Computed values

Ba$_5$Sr$_2$(11-20) (R-3m, no. 166) (t$_{film}$ = 3.4 Å) was studied in GGA-PBEsol, where its mean density of states in a window of roughly ±0.2 eV centred on E$_F$ equals 3.238 states/eV per atom.
Cu incorporated on the Mn sublattice (Cu$_\text{Mn}$) in Na$_2$MnTiS$_4$ (P2/m, no. 10) (1 in every 4 substituted) was studied in HSE, where its net spin magnetic moment per cell equals 5.996 μB and its highest spin magnetic moment among all atomic sites equals 4.447 μB.
Co$_3$PdNi$_2$(101) (P4/mmm, no. 123) (t$_{film}$ = 7.3 Å) was studied in vdW-DF2, where its mean density of states in a window of roughly ±0.2 eV centred on E$_F$ equals 1.312 states/eV per atom, its spin polarisation near the Fermi level equals -78.85 % and its highest spin magnetic moment among all atomic sites equals 1.919 μB.
La$_2$CoAg(010) (P2$_1$/m, no. 11) (t$_{film}$ = 11.1 Å) was studied in mBEEF, where its mean density of states in a window of roughly ±0.2 eV centred on E$_F$ equals 0.896 states/eV per atom.
A neutral Co vacancy in CoPd5As (P4/mmm) (28-atom cell, from the pure elements) was studied in SevenNet-0 (machine-learned potential), where its formation energy E$_f$ equals 0.32 eV.
Within r²SCAN, Ba$_5$LaO$_6$ (C2/m, no. 12) is found to have a mean density of states in a window of roughly ±0.4 eV centred on E$_F$ of 0.193 states/eV per atom.
Within rVV10, the neutral Se vacancy (Vac$_\text{Se}$) (site 2 of 2) in Mo$_2$VSe$_2$Te$_4$ (P3m1, no. 156) (supercell size: 36 atoms) is found to have a net spin magnetic moment per cell of 4.034 μB and a highest spin magnetic moment among all atomic sites of 1.055 μB.
Within r²SCAN, Pd incorporated on the Au sublattice (Pd$_\text{Au}$) (site 2 of 2) in ScRhAu$_2$ (I-4m2, no. 119) (1 in every 16 substituted) is found to have a substitution energy of -0.03 eV.
LaZrTe$_3$(110) (C2/m, no. 12) (t$_{film}$ = 7.8 Å) was studied in HSE, where its computed band-gap energy equals 0.44 eV.
Within GGA-PBEsol, Nb$_2$Ta$_3$Al (R-3m, no. 166) is found to have a formation energy per atom of 0.07 eV/atom.
Within r²SCAN, CrCdO$_6$I (P312, no. 149) (remark: not the ground state) is found to have a net spin moment of 0.33 μ_B/atom.
The neutral H vacancy (V$_\text{H}$) in K$_2$MgCoH$_6$ (P-3, no. 147) (30-atom host supercell, chemical potentials taken from the elemental phases) was studied in PET-OMat-S (machine-learned potential), where its formation energy E$_f$ equals 0.37 eV.
YIr$_2$B$_2$ (Fddd, no. 70) was studied in r²SCAN, where its length of lattice vector a equals 5.814 Å, its b equals 9.287 Å, its c-axis length equals 10.79 Å, its ρ$_{calc}$ equals 11.29 g/cm³, its mean NN distance equals 2.245 Å and its shortest interatomic distance d$_{min}$ equals 2.065 Å. In experiments on YIr2B2 (Fddd), a = 5.751, b = 9.247, c = 10.832 Å (diffraction, on the paper's own axes).
Sb incorporated on the Te sublattice (Sb$_\text{Te}$) in Mg$_2$Cd$_2$S$_3$Te (P3m1, no. 156) (1 in every 4 substituted) was studied in r²SCAN (remark: doubtful: the moment doesn't fit the electron count, so bands are partly filled on this k-mesh), where its net spin magnetic moment per cell equals 0.556 μB and its highest spin magnetic moment among all atomic sites equals 0.167 μB.
La incorporated on the Ba sublattice (La$_\text{Ba}$) (site 2 of 2) in Ba$_3$ScNb$_2$O$_9$ (P-3m1, no. 164) (1 in every 6 substituted) was studied in PET-OMat-S (machine-learned potential), where its substitution energy equals 0.02 eV.
BaI$_4$(100) (P-1, no. 2) (t$_{film}$ = 23.0 Å) was studied in HISS, where its computed band-gap energy equals 2.49 eV.
Within GGA-PBEsol, FePd$_2$Ni$_5$(100) (I4/mmm, no. 139) (t$_{film}$ = 3.6 Å) is found to have a work function of 5.05 eV.
Ge incorporated on the In sublattice (Ge$_\text{In}$) (site 1 of 2) in Pt$_{12}$PdIn$_3$ (P4/mmm, no. 123) (1 in every 6 substituted) was studied in r²SCAN+D3(BJ) (remark: doubtful: it includes the strain energy of another functional's geometry), where its substitution energy equals 0.88 eV.
Ta substituting for Mo in Ti3MoSi4 (Pmmm) (1 in 4) was studied in r²SCAN, where its mean density of states in a window of roughly ±0.4 eV centred on E$_F$ equals 0.563 states/eV per atom.
Within r²SCAN+SOC, Pt$_5$Al(100) (C2/m, no. 12) (t$_{film}$ = 5.7 Å) is found to have a mean density of states in a window of roughly ±0.2 eV centred on E$_F$ of 0.733 states/eV per atom.
Within r²SCAN+rVV10, Cd incorporated on the Ag sublattice (Cd$_\text{Ag}$) in Fe$_2$AgS$_3$ (Cmce, no. 64) (1 in every 4 substituted) is found to have a substitution energy of -0.46 eV.
Within r²SCAN, CaMg$_2$Cu$_4$(100) (I4/mmm, no. 139) (t$_{film}$ = 9.9 Å) is found to have a mean NN distance of 2.542 Å, a slab thickness d between the centres of the outermost atoms of 8.717 Å and a shortest interatomic distance d$_{min}$ of 2.336 Å.
Within HSE, a neutral Ir vacancy in La3IrAu (Cmcm) (30-atom cell) is found to have a mean density of states in a window of roughly ±0.4 eV centred on E$_F$ of 0.850 states/eV per atom.
La$_2$FePdO$_6$(11-20) (R-3, no. 148) (t$_{film}$ = 5.6 Å) was studied in HSE (remark: not the ground state), where its computed band-gap energy equals 1.13 eV.
Within HSE, an ultrathin sheet of ZrVTe$_4$ is found to have a mean density of states in a window of roughly ±0.4 eV centred on E$_F$ of 0.234 states/eV per atom, a spin polarisation near the Fermi level of 29.69 % and a highest spin magnetic moment among all atomic sites of 1.960 μB.
MnNi$_2$Zn(100) (I4/mmm, no. 139) (t$_{film}$ = 7.5 Å) was studied in WC, where its work function equals 4.30 eV.
The (100) surface of MoAl4 (I4/m) (16.4 Å film) was studied in r²SCAN, where its mean NN distance equals 2.658 Å, its slab thickness d between the centres of the outermost atoms equals 15.74 Å and its shortest interatomic distance d$_{min}$ equals 2.618 Å.
PdPtSn$_2$S$_8$ (P-1, no. 2) was studied in rev-vdW-DF2, where its volume equals 20.7 Å³/atom.
Eu$_2$PBr(11-20) (R-3m, no. 166) (t$_{film}$ = 6.3 Å) was studied in GGA-PBEsol, where its net spin moment equals 3.50 μ_B/atom.
Within r²SCAN, Zr incorporated on the Y sublattice (Zr$_\text{Y}$) in Ca$_4$Y$_3$ScTe$_8$ (R-3m, no. 166) (1 in every 6 substituted) is found to have a length of lattice vector a of 8.692 Å, a c-axis length of 21.85 Å, a mean distance between the dopant and its 6 nearest neighbours of 3.055 Å and a change in cell volume per atom of -0.856 %.
Within r²SCAN, CeNbO$_4$ (C2/c, no. 15) is found to have a net spin moment of 0.17 μ_B/atom.
Zr$_2$Pd$_9$Cu (P4/mmm, no. 123) was studied in HSE, where its mean density of states in a window of roughly ±0.4 eV centred on E$_F$ equals 0.377 states/eV per atom.